DFT results

ZrCo$_{6}$Ge$_{3}$Si$_{3}$ (space group P-6m2, hexagonal), uniaxially strained by +0.8% along [1-100]
functional: r²SCAN
mean atomic volume: 12 Å³/atom

L10-ordered iron platinum, (001) plane strained biaxially by +0.5%
functional: LDA
mean atomic volume: 13 Å³/atom
measured: unstrained FePt (P4/mmm): volume = 13.80 Å³/atom (diffraction)

HfZrSi$_{2}$O$_{8}$ (space group Amm2, orthorhombic), at p = 3 GPa
functional: PET-OMat-S+D3(BJ) (machine-learned potential)
mean atomic volume: 11 Å³/atom

Ge$_{3}$Sb$_{4}$ (space group P6$_{3}$/m, hexagonal)
functional: PBE
mean atomic volume: 35 Å³/atom

YZn3CoO6 (space group R3m)
functional: PBE+U
mean atomic volume: 12 Å³/atom

C40 chromium disilicide, uniaxially strained by +2% along [0001]
functional: SevenNet-0 (machine-learned potential)
mean atomic volume: 12 Å³/atom
measured: unstrained CrSi2 (P6422): volume = 12.02 Å³/atom (diffraction)

Nb$_{4}$BPTe$_{2}$ (space group P-3m1, trigonal), (0001) plane strained biaxially by -1.5%
functional: PET-OMat-S (machine-learned potential)
mean atomic volume: 18 Å³/atom

Na$_{2}$LiAs$_{3}$S$_{6}$ (space group P2/m, monoclinic)
functional: PBE
mean atomic volume: 19 Å³/atom

CdAuSb (space group P4/nmm, tetragonal)
functional: LDA
mean atomic volume: 24 Å³/atom

Cu$_{2}$FeSiTe$_{4}$ (space group Fmm2, orthorhombic)
functional: PBEsol
mean atomic volume: 25 Å³/atom

beta-FeB (space group Pnma)
functional: MACE-MPA-0 (machine-learned potential)
mean atomic volume: 8 Å³/atom
measured: volume = 8.23 Å³/atom (300 K, diffraction)

hcp iridium, (0001) plane strained biaxially by -1%
functional: SevenNet-0 (machine-learned potential)
mean atomic volume: 14 Å³/atom
measured: unstrained Ir (Fm-3m): volume = 14.15 Å³/atom (diffraction)